{"compound": "zincblende SiGe", "system": "+3.6% (111) biaxial strain", "method": "r2SCAN", "remark": "without LO-TO splitting", "ω_max(Γ) [1/cm]": 406, "experiment": "Si0.5Ge0.5 (diamond-type random alloy, Fd-3m): highest zone-centre phonon = 490 cm⁻¹ (film, 300 K, Raman scattering)"}
{"compound": "intermetallic Hf3ZnAl2", "space_group": "P4/mmm", "method": "PBEsol", "remark": "without LO-TO splitting", "ω_max(Γ) [1/cm]": 292}
{"compound": "Ca4SeTe3", "space_group": "R3m", "method": "HSE06", "remark": "without LO-TO splitting", "ω_max(Γ) [1/cm]": 234}
{"compound": "Cd3HgTl4Cl4", "space_group": "I-42m", "system": "+2.4% biaxial strain in the (001) plane, other dimensions held", "method": "PBEsol", "remark": "without LO-TO splitting", "ω_max(Γ) [1/cm]": 107}
{"compound": "Tl2Na2TiTe4 (thallium sodium titanium telluride)", "space_group": "C222", "system": "same cell size and shape as Cs2Na2TiTe4", "method": "PBEsol", "remark": "without LO-TO splitting", "ω_max(Γ) [1/cm]": 285}
{"compound": "SnGe6S3Te4", "space_group": "Cm", "method": "PET-MAD-S 1.6 (machine-learned potential)", "remark": "doubtful: it relaxed to a cell whose proportions differ from the given one's by over 8%; without LO-TO splitting", "ω_max(Γ) [1/cm]": 267}
{"compound": "FeSi-type RuGe", "method": "r2SCAN", "remark": "without LO-TO splitting", "ω_max(Γ) [1/cm]": 299}
{"compound": "Li2RaSiSe4", "space_group": "I-42m", "method": "HISS", "remark": "without LO-TO splitting", "ω_max(Γ) [1/cm]": 435}
{"compound": "orthorhombic tridymite (SiO2)", "space_group": "C222_1", "system": "-1% (100) biaxial strain", "method": "PBEsol", "remark": "without LO-TO splitting", "ω_max(Γ) [1/cm]": 1240, "experiment": "unstrained SiO2 (P42/mnm): highest zone-centre phonon = 966.2 cm⁻¹ (Raman)"}
{"compound": "Zr2Ti2PbSb (zirconium titanium lead antimonide)", "space_group": "I4mm", "method": "r2SCAN", "remark": "without LO-TO splitting", "ω_max(Γ) [1/cm]": 289}
{"compound": "Mn2B2Si", "space_group": "Cmmm", "system": "-2.4% biaxial strain in the (001) plane", "method": "HSE06", "remark": "without LO-TO splitting", "ω_max(Γ) [1/cm]": 1032}
{"compound": "intermetallic V4Ni", "space_group": "C2/m", "method": "MEAM (force field)", "remark": "without LO-TO splitting", "ω_max(Γ) [1/cm]": 317}
{"compound": "intermetallic WRuAg2", "space_group": "I-4m2", "method": "HSE06", "remark": "without LO-TO splitting", "ω_max(Γ) [1/cm]": 213}
{"compound": "Al6P5As", "space_group": "C222", "system": "pressure: 2 GPa", "method": "r2SCAN", "remark": "without LO-TO splitting", "ω_max(Γ) [1/cm]": 464}
{"compound": "B3As2Sb", "space_group": "P-4m2", "method": "PET-MAD-S 1.6 (machine-learned potential)", "remark": "without LO-TO splitting", "ω_max(Γ) [1/cm]": 734}
{"compound": "intermetallic MgPd3Cu2", "space_group": "P-3m1", "method": "PBEsol", "remark": "without LO-TO splitting", "ω_max(Γ) [1/cm]": 311}
{"compound": "Mg2HfO4 (magnesium hafnium oxide)", "space_group": "C2/m", "method": "PBEsol", "remark": "without LO-TO splitting", "ω_max(Γ) [1/cm]": 717}
{"compound": "Au2B (gold boride)", "space_group": "Pnnm", "method": "r2SCAN", "remark": "without LO-TO splitting", "ω_max(Γ) [1/cm]": 531}
{"compound": "HgGa4P4Te", "space_group": "R3m", "method": "PBEsol", "remark": "without LO-TO splitting", "ω_max(Γ) [1/cm]": 360}
{"compound": "D022 TaPt3", "space_group": "I4/mmm", "method": "MACE-MPA-0 (machine-learned potential)", "remark": "without LO-TO splitting", "ω_max(Γ) [1/cm]": 140}
{"compound": "CaInO2Br", "space_group": "C2/m", "method": "r2SCAN", "remark": "without LO-TO splitting", "ω_max(Γ) [1/cm]": 575}
{"compound": "Lu2O2Te", "space_group": "P-3m1", "system": "-1% (10-10) biaxial strain", "method": "PBEsol", "remark": "without LO-TO splitting", "ω_max(Γ) [1/cm]": 473}
{"compound": "intermetallic W2Cr3Mo", "space_group": "Amm2", "method": "MACE-MPA-0 (machine-learned potential)", "remark": "without LO-TO splitting", "ω_max(Γ) [1/cm]": 285}
{"compound": "intermetallic SrZr2Pt2", "space_group": "I4/mmm", "method": "PBEsol", "remark": "without LO-TO splitting", "ω_max(Γ) [1/cm]": 223}
{"compound": "Ca2CuB (calcium copper boride)", "space_group": "R3m", "method": "PBEsol", "remark": "without LO-TO splitting", "ω_max(Γ) [1/cm]": 351}
{"compound": "LiInS2 (lithium indium sulfide)", "space_group": "P-4m2", "method": "PBEsol", "remark": "without LO-TO splitting", "ω_max(Γ) [1/cm]": 380, "experiment": "LiInS2 (Pna21): highest zone-centre phonon = 400 cm⁻¹ (at room temperature, by infrared reflectivity, on a single crystal)"}
{"compound": "CdPbS2 (cadmium lead sulfide)", "space_group": "R3m", "system": "same cell size and shape as CdHgS2", "method": "PBEsol", "remark": "without LO-TO splitting", "ω_max(Γ) [1/cm]": 339}
{"compound": "In2Bi2Se5 (indium bismuth selenide)", "space_group": "P-3m1", "system": "-4.5% (0001) biaxial strain", "method": "SevenNet-0+D3(BJ) (machine-learned potential)", "remark": "without LO-TO splitting", "ω_max(Γ) [1/cm]": 173}
{"compound": "hcp Fe", "method": "HSE06", "remark": "without LO-TO splitting", "ω_max(Γ) [1/cm]": 343}
{"compound": "Ga3AlPAs3", "space_group": "R3m", "method": "HSE06", "remark": "without LO-TO splitting", "ω_max(Γ) [1/cm]": 387}
{"compound": "Zn8Se3Te5", "space_group": "P3m1", "method": "PET-OMAD-S (machine-learned potential)", "remark": "without LO-TO splitting", "ω_max(Γ) [1/cm]": 225}
{"compound": "Sn3S4Se2", "space_group": "C2/m", "system": "-3% [010] uniaxial strain", "method": "rVV10", "remark": "without LO-TO splitting", "ω_max(Γ) [1/cm]": 303}